Simulation summary

Within LAK, Bi₂O₂Se (space group No. 139) is found to have a volume of 19.6 A^3/atom. When it is measured, the volume is 18.49 Å³/atom (diffraction).
Within DFT (PBEsol), Hg₂Zn₅S₅Se₂ (space group No. 160) (biaxial ε_∥ = +0.8%, (0001) plane) is found to have a volume of 22.0 A^3/atom.